First-principles data

Within PBEsol, NaLi3Nb4O12 (C2) is found to have an average high-frequency dielectric constant of 4.155 and a n_avg (long-wavelength limit, mean over directions) of 2.038.
CsCl-type cesium iodide(110) (Pm-3m) (16.5 Å thin film) was studied in revPBE+D3, where its ionisation energy equals 4.81 eV. When CsI (Pm-3m) is measured, the ionisation energy is 6.4 eV (photoemission threshold).
Within PBEsol, the (110) surface of TiSi (Fm-3m) (10.7 Å film) is found to have an average nearest-neighbour interatomic distance of 2.492 Å, a separation of the film's two opposite outermost atomic planes of 9.350 Å and a closest atom–atom distance of 2.434 Å.
Within PBE, Fe substituting for Ru in a sheet of RuOCl2 (-1% in-plane biaxial strain, 11.1% Fe doping) (remark: doubtful) is found to have an electronic DOS in a window of about ±0.4 eV centered on the Fermi energy of 0.352 states/eV per atom, a spin polarisation near the Fermi level of -0.48 % and a net spin magnetisation per cell of 2.742 μB.
CoCuAl4 (I422) was studied in optB88-vdW, where its electronic DOS in a window of about ±0.4 eV centered on the Fermi energy equals 0.497 states/eV per atom.
A 2D form of MoW2S6 (Cm) (thickness 1 layer) was studied in SCAN, where its me* equals 0.35 m₀.
Within PBE, germanium monosulfide (R3m) is found to have a computed Eg (direct) of 0.509 eV. When GeS (Pnma) is measured, the smallest direct gap is 1.7 eV (single crystal, 20 K, photoreflectance).
Within HSEsol, As substituting for Se (site 3 of 3) in W2Se3Te (P3m1) (As doping level: 16.7%) (remark: doubtful) is found to have a net spin magnetisation per cell of 0.040 μB and a largest local magnetic moment (spin contribution) of 0.032 μB.
Within r2SCAN, a neutral Ti vacancy defect in cubic dititanium carbide (24-atom supercell) is found to have an electronic DOS in a window of about ±0.4 eV centered on the Fermi energy of 0.644 states/eV per atom.
A sheet of WReS4 (Cm) (2 layers) was studied in PBE+D3(BJ), where its average nearest-neighbour interatomic distance equals 2.392 Å, its thickness excluding van der Waals radii equals 9.337 Å and its avg. interlayer spacing equals 6.056 Å.
Neutral Co on the Ni site (site 1 of 2) in CoNi3Si8 (Pmmm) (24-atom cell, μi = μi(pure element)) was studied in PET-OMat-S (machine-learned potential), where its energy of formation equals -0.41 eV.
Within LDA, a neutral native Ta interstitial in TaNbC (P3m1) (27-atom cell, μi = μi(pure element)) (remark: doubtful: it includes the strain energy of another functional's geometry) is found to have an energy of formation of 5.91 eV.
Within PBE, NbVAsP(100) (Imm2) (6.6 Å thin film) is found to have a specific surface energy of 2.23 J m⁻².
The (100) surface of ZrHfO4 (I-4m2) (4.0 Å film) was studied in PBE, where its electron affinity (EA) equals 2.83 eV.
Within PBE0@PBE, the (100) face of argutite (germanium dioxide) (4.4 Å thin film) is found to have a computed Eg (direct) of 5.275 eV. As measured, bulk GeO2 (rutile, P42/mnm) has a band gap of 4.68 eV.
B8N7P (Pm) was studied in r2SCAN (remark: doubtful: the average over energy may be far from the value at the Fermi level itself, and can even change the other way), where its electronic DOS in a window of about ±0.4 eV centered on the Fermi energy equals 0.002 states/eV per atom.
Within HSE06@PBE, sodium yttrium sulfide(11-20) (R-3m) (5.9 Å thin film) is found to have an ionisation energy of 5.19 eV.
wurtzite beryllium selenide(11-20) (11.0 Å thin film) was studied in PET-MAD-S 1.6+D3(BJ) (machine-learned potential), where its specific surface energy equals 0.66 J m⁻².
Within PBEsol, the (11-20) surface of LaYO3 (P3m1) (3.8 Å film) is found to have a specific surface energy of 1.03 J m⁻².
Within PBE, the (0001) surface of PtAu2Cu9 (P-3m1) (19.2 Å film) (remark: doubtful: it includes the strain energy of another functional's geometry) is found to have a specific surface energy of 1.44 J m⁻².
BaPtSi3(100) (I4mm) (8.8 Å thin film) was studied in PBE, where its electronic DOS in a window of about ±0.2 eV centered on the Fermi energy equals 0.417 states/eV per atom.
A 2D form of HfSnSe4 (P2/m) (2-layer) was studied in PBE+D3(BJ), where its work function equals 5.80 eV.
Within LDA, a 2D form of 1T-titanium diselenide (P-3m1) (thickness 1 layer) is found to have a cleaving energy of 0.30 J m⁻².
P substituting for Si in SiGe (Pmma) (1/16 substitution) was studied in PBEsol, where its lattice constant a equals 3.914 Å, its cell length b equals 3.920 Å, its c lattice constant equals 5.555 Å, its average bond length at the dopant site (4 nearest neighbors) equals 2.378 Å and its relative change in volume per atom equals -0.635 %.